First-principles data

DFT (PBE) run on Ni₃Ga₂Sn₂ (space group C2/m), (001) slab, 9.8 Å film finished: workfunction = 4.23 eV
PBE+D3(BJ) run on lithium metagermanate (space group Cmc2₁), (100) slab, 14.5 Å film finished: calculated minimum direct band gap = 3.885 eV; vs measured: bulk Li2GeO3 (Cmc21): optical gap = 6.0 eV